First-principles data

When NdZr3Ta2 in Pmm2 is calculated with DFT (r2SCAN), the average volume per atom is 23.2 A^3/atom.

We ran r2SCAN+U on Ni3VO5 in Pbcm and found that its average volume per atom is 10.0 A^3/atom.

We ran r2SCAN+rVV10 on CrGeTe3 in Fdd2, No. 43 and found that its average volume per atom is 28.1 A^3/atom. When CrGeTe3 (R-3) is measured, the volume is 27.36 Å³/atom (270 K, diffraction).

We ran DFT (r2SCAN) on CeVSe3 in Cmcm and found that its average volume per atom is 22.8 A^3/atom.

When Fe2N2Nb in P-3, No. 147 is calculated with r2SCAN+rVV10, the average volume per atom is 11.4 A^3/atom.

When IrNaSi in P4/nmm, No. 129 is calculated with r2SCAN+rVV10, the average volume per atom is 18.7 A^3/atom.

We ran r2SCAN+rVV10 on GeS3Se in Pc, No. 7 and found that its average volume per atom is 25.6 A^3/atom.

We ran r2SCAN+rVV10 on inverse perovskite OPbSr3 and found that its average volume per atom is 27.2 A^3/atom. In experiments on it, the volume is 27.32 Å³/atom (diffraction).

When hexagonal PdTe is calculated with DFT (r2SCAN), the average volume per atom is 21.7 A^3/atom. In experiments on it, the volume is 21.17 Å³/atom (diffraction).

When NiSi3 in P6_3/mcm, No. 193 is calculated with DFT (r2SCAN), the average volume per atom is 15.4 A^3/atom.

When Sr2Sc2O5 in Pbam is calculated with DFT (r2SCAN), the average volume per atom is 14.3 A^3/atom.

When GdLuY2RuBr5 in P42/nnm is calculated with DFT (r2SCAN), the average volume per atom is 29.6 A^3/atom.

When BBiNi in Pc, No. 7 is calculated with r2SCAN+rVV10, the average volume per atom is 16.7 A^3/atom.

When Pt3Sb5Ti in P1, No. 1 is calculated with r2SCAN+rVV10, the average volume per atom is 21.9 A^3/atom.

We ran r2SCAN+rVV10 on As3CoCu2Ge in P4/nmm, No. 129 and found that its average volume per atom is 16.4 A^3/atom.

When NiAl3O5 in P2/m is calculated with r2SCAN+U, the average volume per atom is 10.8 A^3/atom.

When ordered Ge0.75Si0.25 in R-3, No. 148 is calculated with DFT (r2SCAN), the average volume per atom is 20.4 A^3/atom.

When FeNi2O6Ru in R3, No. 146 is calculated with r2SCAN+U, the average volume per atom is 10.1 A^3/atom.

When Al3As2FeNi2 in Pc, No. 7 is calculated with DFT (r2SCAN), the average volume per atom is 17.4 A^3/atom.

We ran r2SCAN+rVV10 on In3NbS6 in C2/m and found that its average volume per atom is 22.4 A^3/atom.

We ran DFT (r2SCAN) on Ba2HfNbTe6 in P2_1/m, No. 11 and found that its average volume per atom is 33.4 A^3/atom.

We ran DFT (r2SCAN) on BMn3Si in P-6m2, No. 187 and found that its average volume per atom is 11.7 A^3/atom.

We ran DFT (r2SCAN) on Co3Zr in R-3m, No. 166 and found that its average volume per atom is 13.3 A^3/atom.

When P2Te3 in P2/m, No. 10 (treated as non-magnetic) is calculated with r2SCAN+rVV10, the average volume per atom is 28.0 A^3/atom.

We ran r2SCAN+rVV10 on S26Ti6W7 in Cm, No. 8 (treated as non-magnetic) and found that its average volume per atom is 18.6 A^3/atom.

When Ag2FeMg in Pmma, No. 51 is calculated with DFT (r2SCAN), the average volume per atom is 16.2 A^3/atom.

We ran DFT (r2SCAN) on YMnCoSi2 in P4/nmm and found that its average volume per atom is 15.5 A^3/atom.

We ran r2SCAN+rVV10 on FeNaSe2 in P1, No. 1 and found that its average volume per atom is 24.0 A^3/atom.

When CuNiO3Zn in P-1, No. 2 is calculated with r2SCAN+U, the average volume per atom is 10.4 A^3/atom.

When Au2O3SSe3 in P1, No. 1 is calculated with r2SCAN+rVV10, the average volume per atom is 20.2 A^3/atom.

When cubic CdF2 is calculated with DFT (r2SCAN), the average volume per atom is 13.0 A^3/atom. As measured, CdF2 (Fm-3m) has a volume of 13.03 Å³/atom (diffraction).

When Ge2Mn2TiZr in Amm2, No. 38 is calculated with DFT (r2SCAN), the average volume per atom is 16.3 A^3/atom.